According to r²SCAN, the (11-20) facet of In2Ga2AlAs5 (R3m, No. 160) (8.4-Å-thick slab) has a VBM depth below vacuum of 5.3 eV.
According to GGA-PBEsol, the (100) surface of CoCu4 (C2/m) (7.3 Å film) has an electron work function of 4.8 eV.
According to r²SCAN, HPbOBr (Pnma, No. 62) has a calculated energy band gap of 3.6 eV.
At the PBE+D3 level, neutral V_S in Sb2SSeI2 (Pmn2_1, No. 31) (24-atom host supercell) shows a calculated maximum gap around the Fermi energy of 1.308 eV and a calculated energy of the lowest unoccupied state relative to the highest occupied state of 1.308 eV.
According to GGA-PBEsol, the (110) facet of CsCl-type nickel monoaluminide (12.1-Å-thick slab) has a density of states within about 0.2 eV of the Fermi energy of 0.476 states/eV per atom.
According to GGA-PBEsol, the (001) surface of SbTe2I (Pmma) (17.0 Å film) has a density of states within about 0.2 eV of the Fermi energy of 0.253 states/eV per atom.
According to GGA-PBEsol, the (001) surface of CoCu2 (I4/mmm) (11.0 Å film) has an electron work function of 4.7 eV.
At the PBEsol+U level, the (100) facet of TiRuO4 (Cmmm, No. 65) (6.5-Å-thick slab) (remark: doubtful: it includes the strain energy of another functional's geometry) shows a surface energy σ of 1.1 J m-2.
According to PET-OMat-S (machine-learned potential), the (100) facet of ordered ZnSe0.2Te0.8 (Imm2, No. 44) (6.4-Å-thick slab) has a surface energy σ of 0.3 J m-2.
According to GGA-PBE, YScIn2Al2N6 (C2, No. 5) has an average distance from Sc to its 6 nearest neighbors of 2.266 angstrom and an average distance from Y to its 6 nearest neighbors of 2.352 angstrom.
At the GGA-PBEsol level, the (010) facet of Mg2CdO3 (Immm, No. 71) (4.4-Å-thick slab) shows an electron affinity (EA) of 3.3 eV.
According to GGA-PBE, the (11-20) facet of LiCl (lithium chloride) (P6_3mc, No. 186) (9.8-Å-thick slab) has a surface energy σ of 0.2 J m-2.
At the GGA-PBE level, the (001) surface of rock-salt HfC (Fm-3m) (4.6 Å film) shows a density of states within about 0.2 eV of the Fermi energy of 0.129 states/eV per atom.
At the TPSS level, ScGaO3 (R32) (remark: doubtful) shows an orientationally averaged effective hole mass (harmonic average) of 1.433 mₑ.
At the GGA-PBE level, EuCo2Si2 (I4/mmm, No. 139) (remark: doubtful) shows a density of states within about 0.2 eV of the Fermi energy of 1.042 states/eV per atom and a spin polarization near E_F of 50.92 %.
At the r2SCAN+rVV10 level, a neutral N vacancy (next to 4 Ta and 2 W) in TaWN2 (Pmm2) (32-atom cell) shows a density of states within about 0.4 eV of the Fermi energy of 0.326 states/eV per atom.
At the r2SCAN+D3(BJ) level, InGaSeTe (P3m1, No. 156) shows a calculated energy band gap of 0.3 eV.
At the r²SCAN level, HfFeGe (P-62m, No. 189) shows a calculated energy band gap of 0.0 eV.
According to r²SCAN, Ti2MoWFe8 (P3m1, No. 156) has a magnetization M of 1.3 μB per atom.
At the LDA level, Tl2GeCl3I3 (R3m, No. 160) shows a ΔE_f of -0.8 eV/atom.
At the SevenNet-0 (machine-learned potential) level, InGa3P2Sb2 (Cm) shows a ΔE_f of -0.2 eV/atom.
According to rSCAN, Si4Ge3C (P-43m, No. 215) has a V/N of 18 Å³ per atom.
At the rev-vdW-DF2 level, an ultrathin sheet of C (carbon) (R-3m, No. 166) (1 layer thick) (remark: doubtful) shows an electron work function of 4.4 eV. When C (graphene, P63/mmc) is measured, the work function is 4.6 eV (monolayer).
At the GGA-PBEsol level, GaAl3SbAs3 (Amm2) shows a ΔE_f of -0.3 eV/atom.
According to PET-MAD-S 1.6+D3(BJ) (machine-learned potential), an ultrathin sheet of BiSbTe3 (P2_1/m, No. 11) (number of layers: 2) has a cleavage energy of 0.3 J m-2.
According to GGA-PBE, the (11-20) surface of FePtSi4 (R-3m) (3.8 Å film) (remark: doubtful) has an electron work function of 4.7 eV.
According to LDA, an ultrathin sheet of WSSe (P-3m1, No. 164) (number of layers: 2) has an electron affinity (EA) of 3.7 eV.
At the r2SCAN+rVV10 level, the (11-20) facet of PtCoO2 delafossite (7.1-Å-thick slab) shows an electron work function of 4.7 eV.
According to rVV10, CdCl2 (R-3m) (remark: doubtful) has an orientationally averaged effective hole mass (harmonic average) of 1.351 mₑ.
According to LDA, the (11-20) surface of Zn5S2Te3 (R3m) (6.1 Å film) has an electron affinity (EA) of 3.9 eV.
According to r²SCAN, a neutral Ge vacancy (next to 1 Ge and 3 Si) in SiGe (Ama2) (32-atom cell, Ge-rich) (remark: doubtful: a label or description may not fit the structure that was computed) has a formation energy E_f of 3.0 eV.
At the r²SCAN level, N substituting for O (2-fold site) in ZnWO4 (P2/c) (1 in 16) shows a unit-cell edge length a of 4.677 angstrom, a b-axis length of 5.767 angstrom, a c lattice constant of 4.920 angstrom, a mean separation between the doped site and its nearest neighbour (NN) of 1.885 angstrom and a relative variation of the volume per atom of 0.927 %.